DFT results

[vdW-DF2] LiLuF4 [I41/a]: cell length a = 5.212 Å, c = 10.798 Å; vs experiment: a = 5.132, c = 10.59 Å (scheelite type)
[r2SCAN meta-GGA] B2 PtSc [Pm3̄m]: cohesive energy E_coh = 6.15 eV per atom
[r2SCAN meta-GGA] orthorhombic PSi: formation energy = -0.18 eV per atom; vs experiment: formation enthalpy = -15 kcal/mol
[vdW-DF3-opt2] CuAs2O4 [P42/mbc]: K0 = 34 GPa
[optB86b-vdW] YAG (Y3Al5O12) [Ia-3d]: calculated VBM–CBM gap = 4.58 eV; vs experiment: band gap = 6.5 eV
[r2SCAN0] TbB4 [P4/mbm]: average volume per atom = 10.1 Å^3/atom; vs experiment: volume = 10.25 Å³/atom (diffraction)
[r2SCANh] Ga₂S₄Sr [Fddd]: calculated smallest valence-to-conduction band separation at the same k-point = 3.95 eV
[vdW-DF3-opt2] orthorhombic EuF₃: formation energy = -3.82 eV per atom; vs experiment: formation enthalpy = -4.071 eV/atom (298 K)
[r2SCAN0] kagome Fe₃Sn₂ [R3̄m]: average volume per atom = 17.4 Å^3/atom
[r2SCAN meta-GGA] D022 Pd₃Ta: average volume per atom = 15.2 Å^3/atom; vs experiment: volume = 15.01 Å³/atom (diffraction)
[rVV10] Rh [Fm3̄m]: cell length a = 3.867 Å; vs experiment: a = 3.805 Å (fcc)
[r2SCAN0] tetragonal spinel LiNbO₄Zn [P4₃22]: electronic dielectric constant = 3.77
[r2SCAN with independent particles and HSE06's gap, where absorption reaches 1 per μm] AgCd₂GaS₄ [Pmn2₁], r²SCAN-relaxed geometry: calculated optical gap E_opt = 2.31 eV; vs experiment: optical gap = 2.15 eV (orthorhombic, 300 K)
[r2SCAN+D4] Ni2NbSn [Fm-3m]: sound velocity, longitudinal = 5.21 km/s, S-wave velocity VS = 2.26 km/s, Debye temperature (ΘD) = 303 K; vs experiment: Debye temperature = 206 K (Heusler)
[BLYP] AlNiY [P6̄2m]: formation energy = -0.68 eV per atom
[DD-RSH-CAM with spin-orbit coupling] alpha-Bi2O3 [P21/c], on the r2SCAN structure: calculated VBM–CBM gap = 3.61 eV; vs experiment: band gap = 2.8 eV (approximate)